Computed values

Zr5Os [Cmcm] was studied in r2SCAN+rVV10, where its volume equals 21.7 Å³ per atom.
HoAlSiO [P4/nmm] (temperature: 300) was studied in scattering in proportion to the density of states in PBEsol with spin-orbit coupling, where its Seebeck coefficient without doping at 300 K, with scattering in proportion to the density of states equals -50 μV/K.
D023 ZrAl3 [I4/mmm] was studied in r2SCAN, where its formation energy equals -0.53 eV per atom. Experimentally, it has a formation enthalpy of -206.4 kJ/mol (D023 tetragonal (tI16), 298 K, solution calorimetry in liquid Al).
Cs3Na2TaO5 [P-1] was studied in Boltzmann equation in r2SCAN, where its share of the lattice thermal conductivity that is tunnelling between modes at 300 K by the Boltzmann equation in r2SCAN equals 38 %, its mean lattice thermal conductivity in r2SCAN at 300 K equals 0.73 W/(m K), its ratio of the best direction's lattice thermal conductivity to the worst's at 300 K by the Boltzmann equation in r2SCAN equals 1.41, its lattice thermal conductivity in its worst direction at 300 K by the Boltzmann equation in r2SCAN equals 0.62 W/(m K) and its mean width of the phonons, as a share of their frequency, at 300 K by the Boltzmann equation in r2SCAN equals 5.9 %.
Within the Bethe-Salpeter equation (on r2SCAN's bands), Hg2SbF7 [C2/m] is found to have a binding energy of the lowest singlet exciton by the Bethe-Salpeter equation of 0.894 eV, a height of the first bright exciton above the lowest singlet of 0.000 meV, a separation of the lowest singlet from the first that isn't dark of 0.000 meV, a total oscillator strength of the first bright exciton of 2.69 per nm³, a best-polarised oscillator strength of the first bright exciton of 8.1 per nm³ and a height of the lowest singlet exciton above the lowest triplet of 855.1 meV.
Within r2SCAN, Sc2In6SnC [R-3m] is found to have a volume of 23.1 Å³ per atom.
BiAl(BO3)2 [R-3] was studied in HSE06, where its formation energy equals -2.35 eV per atom.
Cu2ZnSnS4 (copper zinc tin sulfide) [I-42m] was studied in r2SCAN, where its density equals 4.60 g/cm³, its energy above competing phases equals 5 meV/atom and its cohesive energy equals 3.61 eV/atom. In experiments on it, the density is 4.54 g/cm³ (kesterite, powder, measured density, not X-ray, direct density measurement).
Within r2SCAN, Zr4TlC3 [R-3m] is found to have a formation energy of -0.89 eV per atom.
Within r2SCAN+rVV10, K2NiP2 [Cmcm] is found to have a lowest optical vibration at Γ of 88 cm⁻¹ and a highest vibration at Γ, with the longitudinal shift of 503 cm⁻¹.
ZnAl2Te4 (zinc aluminum telluride) [I-4] was studied in r2SCAN, averaged at 300 K, where its mean hole mass equals 0.712 mₑ.
Within r2SCAN+rVV10, RbNaS [P4/nmm] is found to have a density of 2.86 g/cm³, an energy above competing phases of -48 meV/atom and a cohesive energy of 2.98 eV/atom.
Within r2SCAN, MoO2F2 (molybdenum dioxydifluoride) [R3m] is found to have a density of 3.37 g/cm³ and a cohesive energy of 5.01 eV/atom. As measured, MoO2F2 (phase not stated) has a density of 3.494 g/cm³ (298 K).
Within r2SCAN, for the best-conducting or the mean polarisation, AuZn4Ga4 [I4/mmm] is found to have an energy of the lowest plasmon for the best-conducting or the mean polarisation of 13.99 eV.
Within r2SCAN, CaTi2O4 [Cmcm] is found to have a net magnetic moment of 0.00 μB per atom.
Within r2SCAN, HfRh [Pm-3m] is found to have a net magnetic moment of 0.00 μB per atom.
KLaMo2O6 [Fm-3m] was studied in r2SCAN, where its volume equals 12.5 Å³ per atom.
TlAlO2 [Pnma] was studied in r2SCAN, where its mean electron effective mass equals 0.54 electron masses.
Within r2SCAN, Na2NiP2 [P21/c] is found to have a volume of 16.3 Å³ per atom.
ordered CuI0.5Cl0.5 [I-42d] was studied in r2SCAN+rVV10, where its mean electron effective mass equals 0.23 electron masses.
Within r2SCAN, ThCr2Si2-type YIr2Si2 is found to have a formation energy of -1.18 eV per atom.
Within r2SCAN, Y2Cu2Cd [P4/mbm] is found to have a spin polarisation of the current, negative for the minority spin of 5 %, a lowest plasma frequency of any direction of 4.00 eV, a highest plasma frequency of any direction of 5.04 eV, a resistivity times mean free path of 12.1 10⁻¹⁶ Ω m², a resistivity times mean free path, along the best axis of 8.7 10⁻¹⁶ Ω m² and a resistivity times mean free path, along the worst axis of 15.0 10⁻¹⁶ Ω m².
Within G0W0@r2SCAN, 2H-molybdenum(IV) selenide (start: r²SCAN) is found to have a least direct gap by G0W0 from r2SCAN of 1.74 eV and an excess of the least direct gap over the band gap by G0W0 from r2SCAN of 0.26 eV. Experiment gives it a smallest direct gap of 1.42 eV (bulk).
Within r2SCAN+rVV10, harmonic, NaCuTe [P-6m2] (element: Na) is found to have a lowest optical phonon at Γ (negative if imaginary) by r2SCAN of 77 cm⁻¹, a highest phonon at Γ without the LO shift by r2SCAN of 203 cm⁻¹, a lowest phonon among the waves that double the cell (negative if imaginary) by r2SCAN of 23 cm⁻¹, a most imaginary phonon (negative, or 0 if there is none) by r2SCAN of 0 cm⁻¹, a top of the phonon spectrum by r2SCAN of 213 cm⁻¹ and a mean phonon frequency by r2SCAN of 117 cm⁻¹.
Within r2SCAN, SrPt [P63/mmc] is found to have a formation energy of -0.90 eV per atom.
LuHfN2 [R-3m] was studied in r2SCAN, where its least plasma energy over polarisations equals 6.64 eV, its share of sunlight that a flat surface absorbs equals 25 %, its plasmonic quality −ε1/ε2 at 633 nm equals 5.11, its reflectance at 633 nm equals 87 %, its contrast of the reflectance between polarisations at 633 nm equals 4 points and its ratio of the second-greatest to the greatest of the three principal plasma energies equals 0.97.
LiB2C2 [P-3m1] was studied in r2SCAN+rVV10, where its formation energy equals -0.04 eV per atom.
PbCl2-type thorium oxide was studied in DD-r2SCANH with spin-orbit coupling, where its calculated band gap equals 5.70 eV. In the lab, ThO2 (fluorite, Fm-3m) shows a band gap of 6.0 eV.
Within r2SCAN+D4, ordered Ga2Ge0.5Si0.5S2 [P3m1] (remark: or more) is found to have a hole mass in the heaviest direction of 50 mₑ.
Within HSE06, CdZr(BO3)2 [R-3] is found to have a calculated band gap of 5.79 eV.
Within isotropic Eliashberg theory in PBEsol, ThRh3 [Pm-3m] is found to have a superconducting temperature by isotropic Eliashberg theory of 0.0 K.
Within r2SCAN+rVV10, averaged at 300 K, CsNiI3 [P6_3/mmc] is found to have a mean hole mass of 2.29 mₑ.